Simulation summary

HSE06 predicts that TaNb (Pmm2) has a cell volume per atom of 18.0 Å3/atom.

r²SCAN gives trigonal ScHf3C2Te2 (P-3m1, no. 164) (ordered, space group P-3m1, 17% unlike pairs) a cell volume per atom of 17.7 Å3/atom.

WC predicts that cubic Cs2NaNF6 (Fm-3m, no. 225) (P = 6 GPa) has a cell volume per atom of 13.9 Å3/atom.

r²SCAN+rVV10 gives orthorhombic CSe2 (Cmce, no. 64) (P = 4 GPa) a cell volume per atom of 22.3 Å3/atom.

r²SCAN+D3(BJ) predicts that C4H12F4O2Se2Sn2 (P-1) (-2.4% uniaxial strain along [100]) has a cell volume per atom of 11.7 Å3/atom.

PET-MAD-S 1.6 (machine-learned potential) predicts that monoclinic InSbF6 (C2/m, no. 12) (uniaxial strain ε = -1.5% along [100]) has a cell volume per atom of 17.3 Å3/atom.

SevenNet-0 (machine-learned potential) gives orthorhombic Tl3Na6SbAs2O12 (I222, no. 23) a cell volume per atom of 17.0 Å3/atom.

rVV10 gives C2H6Cl2SO (P21) (at 4 GPa) a cell volume per atom of 10.5 Å3/atom.

PBEsol gives tetragonal Cr3Co4 (I4/mmm, no. 139) (remark: doubtful: it relaxed to a cell whose proportions differ from the given one's by over 8%) a cell volume per atom of 10.7 Å3/atom.

PBEsol predicts that monoclinic Si2Ge3C (Cm, no. 8) has a cell volume per atom of 17.5 Å3/atom.

HSE06 gives hexagonal Ti4HfSiN2 (P-6m2, no. 187) a cell volume per atom of 13.4 Å3/atom.

LAK predicts that cubic Rb3RhH6 (Fm-3m, no. 225) has a cell volume per atom of 16.7 Å3/atom.

r²SCAN gives Cu7S5SeTe (R3m) (at 9 GPa) a cell volume per atom of 17.0 Å3/atom.

r²SCAN gives tetragonal Ni2Mo2Si3Ge (P4mm, no. 99) a cell volume per atom of 12.9 Å3/atom.

r²SCAN predicts that YSc2In2N5 (Imm2) has a cell volume per atom of 12.6 Å3/atom.

rVV10 gives triclinic C14H12N2O4 (P-1, no. 2) (ε_biax = +0.8% in the (001) plane) a cell volume per atom of 9.3 Å3/atom. Experiment gives unstrained C14H12N2O4 (P-1) a volume of 9.71 Å³/atom (173 K, diffraction).

PET-OMat-S (machine-learned potential) predicts that tetragonal Sr2AgAuBi2 (P-4m2, no. 115) (uniaxial strain ε = -2% along [100]) has a cell volume per atom of 30.9 Å3/atom.

PET-MAD-S 1.6 (machine-learned potential) predicts that Hf2C (P-3m1) has a cell volume per atom of 16.2 Å3/atom.

r²SCAN gives orthorhombic Co6Fe3Al2In (Immm, no. 71) a cell volume per atom of 11.9 Å3/atom.

GFN1-xTB (tight binding) gives monoclinic Sn3GeSi8 (Cm, no. 8) a cell volume per atom of 26.2 Å3/atom.

PET-OMat-S (machine-learned potential) predicts that hexagonal Ti5Pb3 (P63/mcm, no. 193) (uniaxial strain ε = +2.4% along [0001]) has a cell volume per atom of 20.6 Å3/atom.

PBEsol predicts that cubic NaPbCoH6 (F-43m, no. 216) has a cell volume per atom of 10.1 Å3/atom.

SevenNet-0 (machine-learned potential) predicts that HfZrGa2 (C2) (-3% biaxial strain in the (100) plane) has a cell volume per atom of 18.6 Å3/atom.

SG4 gives SiSn (P-3m1) (+1% uniaxial strain along [11-20]) a cell volume per atom of 26.8 Å3/atom.

r²SCAN predicts that trigonal ordered In0.5Ga0.5P (P3m1, no. 156) (ε_biax = -1.5% in the (0001) plane) has a cell volume per atom of 22.4 Å3/atom.

PBEsol predicts that orthorhombic ordered Mo0.5W0.5Cr2 (Pmma, no. 51) has a cell volume per atom of 12.7 Å3/atom.

PBEsol predicts that rhombohedral CoCu (R-3m, no. 166) (P = 10 GPa) has a cell volume per atom of 10.4 Å3/atom.

PBEsol predicts that trigonal K2AlF6 (P-3m1, no. 164) has a cell volume per atom of 13.8 Å3/atom.

EAM (force field) gives orthorhombic NiAgCuAl (Pmmm, no. 47) (ε_biax = +2% in the (001) plane) (remark: doubtful: it relaxed to a cell whose proportions differ from the given one's by over 8%) a cell volume per atom of 14.7 Å3/atom.

r²SCAN+D4 predicts that monoclinic BaSrCuAsO (Pm, no. 6) (ordered, space group Pm, 57% unlike pairs) has a cell volume per atom of 22.7 Å3/atom.

MACE-MPA-0 (machine-learned potential) gives tetragonal HfPdAg (I4mm, no. 107) a cell volume per atom of 18.0 Å3/atom.

HSE03 gives tetragonal Rh2ZnPdBi8 (I4/mmm, no. 139) a cell volume per atom of 25.9 Å3/atom.